According to r²SCAN, a neutral Si-on-Ge antisite defect (site 5 of 5) in ordered Si0.5Ge2.5N4 (space group Pm, #6) (28-atom cell) has an average outward movement of the atoms coordinating the defect site of -0.081 angstrom and a maximum host-atom displacement Δr_max of 0.087 angstrom.
At the GGA-PBEsol level, B4N3P (space group Cm) shows a computed widest band gap in the vicinity of the Fermi level of 0.623 eV and a computed HOMO-LUMO gap of 0.623 eV.
According to GGA-PBE, Al4MgZnO8 (aluminum magnesium zinc oxide) (space group F-43m, #216) has a Voigt–Reuss–Hill shear modulus of 99.67 GPa, an E_VRH of 253.6 GPa, a highest phonon frequency at q = 0 for the cell used in the calculation of 737.4 cm-1, a ΔE_mix vs. Fd-3m Al2ZnO4 and Fd-3m Al2MgO4 of -1.635 meV atom⁻¹, a Poisson's ratio (Hill) of 0.272 and a longitudinal wave velocity of the polycrystalline aggregate of 8.963 km s⁻¹.
According to GGA-PBE, the (11-20) surface of SrLa (space group P-6m2) (5.8 Å film) (remark: doubtful: it includes the strain energy of another functional's geometry) has a surface energy σ of 0.52 J/m2.
According to PBE+D3(BJ), vacancy-ordered double perovskite Br6Cs2Te (space group Fm-3m, #225) has a V/N of 36.6 Å³ per atom. In the lab, Br6Cs2Te (Fm-3m) shows a volume of 35.71 Å³/atom (diffraction).
According to r²SCAN, Al3GaN4 (space group P-43m) has a V/N of 10.7 Å³ per atom.
According to GGA-PBEsol, a substitutional C impurity at the N site (site 3 of 4) in Al2Sc5N7 (aluminum scandium nitride) (space group I-4m2, #119) (7.14% C) has a cell length a of 3.344 angstrom, a lattice constant c of 33.14 angstrom, an avg. dopant–NN distance (4 neighbors) of 2.087 angstrom and a relative change in mean atomic volume of 1.006 %.
According to HSE06@PBE, a sheet of Hf2S2Se4Zr (space group Cm, #8) (2 layers) has an ionization potential (IP) of 6.05 eV.